DFT results

compound	symmetry	system	theory	remark	result	measured
delta-AuSn	P63/mmc	uniaxially strained by +1% along [1-100]	HISS	-	mean atomic volume 22.7 A^3/atom	unstrained AuSn (P63/mmc): volume 22.35 Å³/atom (diffraction)
Co4ZrTaSi4	Cmmm	under biaxial strain of +1.6% in the (001) plane, other dimensions fixed	DFT-r2SCAN	-	mean nearest-neighbour distance 2.353 Å; distance from tantalum to the closest atom in its first coordination shell 2.844 Å; d_max from Ta to its first coordination shell 3.054 Å	-
BaOsRuO6	P312	-	DFT-r2SCAN	doubtful	lowest q = 0 optical phonon frequency ν_opt (minus sign if imaginary) 89.69 cm^-1	-
ordered Sr0.5Ca0.5Se2	P2/c	-	HSEsol	-	theoretical band gap 1.80 eV	-
Rb2AuCuSe2	C2/m	-	DFT-PBEsol	-	mean atomic volume 33.5 A^3/atom	-
NbNi2Cu	P4/mmm	on the lattice of NbIr2Cu	DFT-PBEsol	-	lowest q = 0 optical phonon frequency ν_opt (minus sign if imaginary) 91.07 cm^-1	-
Sr2AuP	R-3m	-	PBEsol+D3	doubtful: it relaxed to a cell whose proportions differ from the given one's by over 8%	formation enthalpy -0.87 eV/atom	-
Sc2InN3	I4/mmm	at 5 gigapascals	PET-OMat-S+D3(BJ) (machine-learned potential)	-	mean atomic volume 11.5 A^3/atom	-
Pb5Sb2OTe	P4/mmm	-	N12	-	lowest q = 0 optical phonon frequency ν_opt (minus sign if imaginary) -99.68 cm^-1	-
ScSn	Cmcm	-	DFT-HSE06	-	density of states within about 0.2 eV of the Fermi energy 0.445 states/eV per atom; average band velocity magnitude at EF 5.509 10⁵ m/s	-
MoN2 (molybdenum dinitride)	P63/mmc	uniaxially strained by +2.4% along [11-20]	DD-RSH-CAM	-	theoretical band gap 1.30 eV	-
ordered In0.6Ga0.4P0.4As0.6	C2	-	DFT-r2SCAN	-	lowest q = 0 optical phonon frequency ν_opt (minus sign if imaginary) 73.63 cm^-1	-
Zr2O	Pnnm	-	HSE12s	-	theoretical band gap 0.00 eV	-
Zn2SnTe2Se2	P2	-	DFT-HSE06	-	mean atomic volume 29.2 A^3/atom	-
beta-molybdenum monoboride	Cmcm	under biaxial strain of -0.8% in the (001) plane	DFT-HSE06	-	density of states within about 0.2 eV of the Fermi energy 0.331 states/eV per atom; average band velocity magnitude at EF 7.622 10⁵ m/s; ΔE vs. the undeformed cell 2.793 meV per atom; average in-plane stress (σxx + σyy)/2 (tensile > 0) -5.722 GPa	-
Hf2WN	Immm	-	DFT-PBEsol	-	density of states within about 0.2 eV of the Fermi energy 0.567 states/eV per atom; average band velocity magnitude at EF 3.347 10⁵ m/s	-
CdZn2SSe2	Cm	uniaxially strained by +3% along [100]	DFT-r2SCAN	-	mean atomic volume 23.7 A^3/atom	-
ordered CdS0.4Se0.4Te0.2	R3m	-	DFT-PBEsol	-	isotropic shear modulus μ (Hill approximation) 15.21 GPa; Young's modulus (Voigt–Reuss–Hill average) 41.57 GPa; elastic stiffness c11 73.49 GPa; elastic stiffness c12 44.24 GPa; elastic stiffness c13 36.98 GPa; elastic stiffness c33 83.34 GPa	-
Mg2InSbN4	Pmn21	-	r2SCAN+D3(BJ)	-	conduction-band effective mass 0.17 m_e	-
K3Ga3SeS2Te3	P1	-	HSE06+D3(BJ)	-	mean atomic volume 26.8 A^3/atom	-
YGdAl4	F-43m	-	DFT-r2SCAN	-	formation enthalpy -0.58 eV/atom	-
ReMn2Ga	Fm-3m	-	OFR2	-	formation enthalpy -0.03 eV/atom	-
Ca2HfVN4	P2/m	at the lattice parameters of Ca2HfTaN4	BEEF-vdW	doubtful: the cells may be in different spin or electronic states, so their differences needn't come from the stated change	density of states within about 0.2 eV of the Fermi energy 0.391 states/eV per atom	-
Ta2WRu	Fm-3m	-	DFT-r2SCAN	without LO-TO splitting	maximum zone-center phonon frequency (no LO-TO splitting) 214 cm^-1	-